Volume, by material and method

thortveitite-type Sc2Si2O7: lab: 11.47 Å³/atom (diffraction) | calculated: DFT (PBE) 11.79 Å³/atom; HSE06 hybrid DFT 11.49 Å³/atom; PBE0 11.48 Å³/atom; DFT (PBEsol) 11.5 Å³/atom; r2SCAN meta-GGA 11.5 Å³/atom
C6H2CaO4S (Pbcm): lab: 11.92 Å³/atom (293 K, diffraction) | calculated: r²SCAN+rVV10 11.73 Å³/atom
C4H6BF4LiO2 (P212121): lab: 10.28 Å³/atom (110 K, diffraction) | calculated: r²SCAN+rVV10 9.52 Å³/atom
C6H9NO4S (P21/c): lab: 9.81 Å³/atom (223 K, diffraction); 9.61 Å³/atom (163 K, diffraction) | calculated: HSE06+D3 9.499 Å³/atom; r²SCAN+D3(BJ)-ATM 9.54 Å³/atom; rVV10 9.642 Å³/atom; r²SCAN+D3(BJ) 9.481 Å³/atom
C9H10N4O (P-1): lab: 10.15 Å³/atom (293 K, diffraction) | calculated: r²SCAN+rVV10 9.33 Å³/atom
boyleite (ZnSO4·4H2O): lab: 8.74 Å³/atom (150 K, diffraction); 8.79 Å³/atom (diffraction) | calculated: r²SCAN+rVV10 8.43 Å³/atom
RbAlBP2O8(OH) (P21/c): lab: 11.83 Å³/atom (295 K, diffraction) | calculated: r2SCAN meta-GGA 11.9 Å³/atom
9R-BaMnO3: lab: 12.93 Å³/atom (diffraction) | calculated: r2SCAN meta-GGA 12.88 Å³/atom; HSE06 hybrid DFT 12.86 Å³/atom; r²SCAN+rVV10 12.71 Å³/atom; r²SCAN+U 12.98 Å³/atom
chursinite (Hg3AsO4): lab: 16.99 Å³/atom (diffraction) | calculated: r2SCAN meta-GGA 17.43 Å³/atom; r²SCAN+rVV10 16.74 Å³/atom
CsFeP2O7 (P21/c): lab: 14.09 Å³/atom (293 K, diffraction) | calculated: r²SCAN+U 14.28 Å³/atom
LiCeSn2 (Cmcm): lab: 22.71 Å³/atom (diffraction) | calculated: DFT (PBEsol) 23.39 Å³/atom; r2SCAN meta-GGA 24.78 Å³/atom; PET-OMat-S (machine-learned potential) 24.68 Å³/atom
C2H2CaO4 (P43212): lab: 11.85 Å³/atom (100 K, diffraction) | calculated: r²SCAN+rVV10 11.42 Å³/atom